compound & space group & system & theory & remark & result & measured \\
\hline
tantalum tin telluride Ta$_{2}$Sn$_{3}$Te$_{10}$ & P$\bar{3}$m1, #164 & - & rev-vdW-DF2 & - & formation energy -0.13 eV/atom & - \\
intermetallic SrCoAl$_{2}$ & Cmcm, #63 & - & MACE-MPA-0 (machine-learned potential) & - & bulk modulus K 56 GPa & - \\
barium aluminum niobate (Ba$_{2}$AlNbO$_{6}$) & Fm$\bar{3}$m, #225 & - & mBEEF & doubtful & m$_{e}$* 1.12 m0 & - \\
Ge$_{3}$Sn$_{8}$C & P3m1, #156 & - & HSE & - & D(E) averaged from about 0.4 eV below to about 0.4 eV above E$_{F}$ 0.094 states/eV per atom & - \\
B$_{2}$Al$_{2}$NP$_{3}$ & P3m1, #156 & under uniaxial strain of +0.5% in the [11$\bar{2}$0] direction & r2SCAN-L & - & D(E) averaged from about 0.2 eV below to about 0.2 eV above E$_{F}$ 0.033 states/eV per atom & - \\
zirconium cobalt germanide ZrCo$_{2}$Ge$_{3}$ & I4/mmm, #139 & (001) plane strained biaxially by -2% & GGA-PBEsol & - & D(E) averaged from about 0.4 eV below to about 0.4 eV above E$_{F}$ 0.663 states/eV per atom; strain energy per atom 9.477 meV atom⁻¹; average in-plane stress (tensile positive) -4.745 GPa & - \\
TaW6Ru & P4/mmm & - & PET-OMat-S (machine-learned potential) & - & volume per atom 16.1 Å³/atom & - \\
intermetallic VMnCoPt & Pmmm, #47 & - & GAM & doubtful: it includes the strain energy of another functional's geometry & formation energy -0.15 eV/atom & - \\
titanium vanadium oxide TiVO$_{3}$ & R3c, #161 & - & HSE & not the ground state & net magnetization 0.60 μB/atom & - \\
intermetallic NbCo$_{3}$Al$_{2}$ & P4/mmm, #123 & - & HISS & - & D(E) averaged from about 0.2 eV below to about 0.2 eV above E$_{F}$ 0.315 states/eV per atom & - \\
gold zinc indium selenide AuZnInSe$_{3}$ & Cm, #8 & - & HSE & - & calculated direct band gap 0.178 eV & - \\
Rb3CrTe4 & I-43m & - & SevenNet-l3i5 (machine-learned potential) & - & formation energy -0.55 eV/atom & - \\
mercury cadmium zinc oxide HgCdZn$_{5}$O$_{7}$ & R3m, #160 & - & GGA-PBEsol & - & volume per atom 13.1 Å³/atom & - \\
ordered EuMg$_{0.25}$Zn$_{0.75}$Ge & Imm2, #44 & - & GGA-PBEsol & without LO-TO splitting & maximum zone-center phonon frequency (no LO-TO splitting) 330 1/cm & - \\
NaCuHgSiS4 & I-4 & - & DFT-LDA & without LO-TO splitting & maximum zone-center phonon frequency (no LO-TO splitting) 522 1/cm & - \\
elemental phosphorus (P) & R$\bar{3}$m, #166 & C2/m symmetry prior to optimization & r2SCAN+D4 & - & D(E) averaged from about 0.2 eV below to about 0.2 eV above E$_{F}$ 0.125 states/eV per atom; energy difference ΔE with respect to the R$\bar{3}$m phase 0.00 meV atom⁻¹ & - \\
intermetallic BaSn$_{2}$ & P6/mmm, #191 & - & MACE-MPA-0 (machine-learned potential) & - & volume per atom 36.9 Å³/atom & BaSn2 (P-3m1): volume = 34.65 Å³/atom (293 K, diffraction) \\
Cs2AgAuS2 & P-6m2 & P-6m2 order with 50% unlike pairs & MS1 & doubtful: it includes the strain energy of another functional's geometry & formation energy -0.61 eV/atom & - \\
Te$_{2}$PtS$_{6}$ & C2/m, #12 & under uniaxial strain of -0.75% in the [010] direction & optPBE-vdW & - & volume per atom 24.6 Å³/atom & - \\
CsKCa2Sb2 & P4mm & - & HSE & - & calculated energy gap 2.08 eV & - \\
Li$_{2}$HgSiSSe$_{3}$ & P1, #1 & P1 ordering, 50% unlike pairs & PET-OMat-S (machine-learned potential) & - & bulk modulus K 33 GPa & - \\
BaMg6Ag4 & P-6m2 & - & mBEEF & - & D(E) averaged from about 0.4 eV below to about 0.4 eV above E$_{F}$ 0.521 states/eV per atom & - \\
intermetallic CaAu$_{4}$In$_{2}$ & I4/mmm, #139 & (100) plane strained biaxially by -2% & r²SCAN & doubtful & maximum first-shell bond length around gold 3.038 Å & - \\
sodium yttrium silver chloride NaYAg$_{2}$Cl$_{6}$ & R3, #146 & at 6 GPa & GW (G0W0 from HSE06) & - & calculated direct band gap 5.559 eV & - \\